Computed values

At the DFT (PBE) level, Rb2AlF5 in P4/mmm, No. 123 shows a cell volume per atom of 19 Å^3/atom. At the DFT (r2SCAN) level, BaCuB2O5 in Pmmm, No. 47 shows a mass density of 4.21 g/cc, a decomposition energy ΔEd (compound minus competing phases) of 69 meV atom⁻¹ and an E_coh per atom of 5.96 eV atom⁻¹. According to DFT (r2SCAN), Ca2Ni5B2 in R-3m, No. 166 has a mass density of 5.84 g/cc, a decomposition energy ΔEd (compound minus competing phases) of 6 meV atom⁻¹, an E_coh per atom of 4.75 eV atom⁻¹ and a density of states at the Fermi energy of 0.45 per eV per atom. In experiments on Ca2MgWO6 (P21/c), the volume is 11.60 Å³/atom (293 K, diffraction). According to r2SCAN+U, Ca2MgWO6 in P21/c has a cell volume per atom of 12 Å^3/atom.